According to PBE, GeSb<sub>2</sub>O<sub>6</sub> [P-31m] has an electron effective mass of 0.48 electron masses.
According to r2SCAN+D3(BJ)-ATM, SnCu<sub>3</sub> [P6<sub>3</sub>/mmc] (+3% [1-100] uniaxial strain) (remark: doubtful: the k-mesh, or the interpolation on it, may be too coarse) has an energy relative to the unstrained cell of 2.620 meV/atom.
According to PBE, Sr7CaTi8O24 [Pm-3m] (+1% biaxial strain in the (111) plane, other dimensions held) has a calculated smallest direct gap of 1.747 eV.
According to PBEsol, layered hexagonal scandium nitride (remark: without LO-TO splitting) has a highest zone-center phonon of 503 cm⁻¹. In the lab, ScN (Fm-3m) shows a highest zone-centre phonon of 340.7 cm⁻¹ (film, spectroscopic ellipsometry).
According to PBEsol, AuTlP<sub>2</sub> [R3m] has a formation energy of 0.28 eV per atom.
At the PW91 level, GaSrLi<sub>3</sub>Te<sub>4</sub> [P-43m] shows a hole mass (harmonic mean over directions) of 0.889 m_e.
According to r2SCAN, VTa<sub>4</sub>CN<sub>4</sub> [Cm] (+3% [001] uniaxial strain) has a longest distance from C to its first shell of neighbours of 2.233 Å and a mean transverse strain of -0.680 %.
At the PBE level, ZrGe<sub>2</sub>SiO<sub>8</sub> [P2/m] shows a volume of 10.3 Å³ per atom.
At the PET-OMat-S (machine-learned potential) level, FeRuBi<sub>2</sub>O<sub>6</sub> [R3] shows an elastic constant C44 of 36.65 GPa.
According to PBEsol, Zn<sub>4</sub>SSe<sub>2</sub>Te [Aem2] (remark: doubtful: it includes the strain energy of another functional's geometry) has an energy relative to the I-4 order of 1.004 meV/atom.
According to PBE, CrKNa<sub>2</sub>F<sub>6</sub> [Fm-3m] has a magnetic moment of 0.30 μB per atom.
At the BLYP level, SnTi<sub>2</sub>Pb<sub>3</sub>O<sub>9</sub> [Cm] (uniaxial strain ∥ [001]: -3%, transverse dimensions constant) shows a calculated smallest direct gap of 2.155 eV.
According to vdW-DF-cx, AgSbCl<sub>4</sub> [C2/m] (+2% equibiaxial strain in (100)) has a calculated band gap of 1.42 eV.
At the mBJ level, SnPbSi2O8 [Imm2] shows a calculated band gap of 2.81 eV.
According to r2SCAN+D3(BJ), a 2D sheet of ScAsSe<sub>2</sub>Te (remark: doubtful) has an electron affinity of 4.22 eV.
According to PBE, MnP-type NiSi [Pnma] has a density of states within about 0.2 eV of the Fermi level of 0.260 states/eV per atom.
According to SevenNet-0 (machine-learned potential), FePtNi6 [P4/mmm] (+0.75% uniaxial strain along [001]) has a volume of 11.6 Å³ per atom.
According to PET-OMAD-S (machine-learned potential), SbSe<sub>3</sub> [P4/mmm] (fixed AgSe<sub>3</sub> cell) has a bulk modulus of 90 GPa.
According to LDA, BiCd<sub>2</sub>AsS<sub>6</sub> [P-31m] (P-31m atomic arrangement with 33% mixed pairs) (remark: doubtful: it includes the strain energy of another functional's geometry) has a formation energy of -0.27 eV per atom.
According to HSEsol, FeBi<sub>2</sub>ScO<sub>6</sub> [R3] (uniaxial strain ∥ [0001]: +1.5%, transverse dimensions constant) (remark: not the ground state) has a magnetic moment of 0.50 μB per atom.
At the GW (G0W0 from PBE) level, sodium arsenide (Na<sub>3</sub>As) [Fm-3m] (uniaxial strain ∥ [110]: -1.5%, transverse dimensions constant) shows a calculated band gap of 0.76 eV.
At the HSE06@PBE level, HgPb<sub>3</sub>S<sub>2</sub>Se<sub>2</sub> [Cm] shows a calculated smallest direct gap of 1.551 eV.
At the MACE-MPA-0 (machine-learned potential) level, CuLi<sub>4</sub>AsF<sub>3</sub> [P6/mmm] (at 3 gigapascals) shows a volume of 13.1 Å³ per atom.
At the PBE level, Fe<sub>3</sub>Cr [P4/mmm] (remark: doubtful) shows a density of 7.958 g/cm³, a mean distance to the nearest neighbour of 2.461 Å, a lattice constant a of 3.943 Å, a lattice constant c of 2.946 Å and a mean distance from the Cr site to its 8 nearest neighbours of 2.461 Å.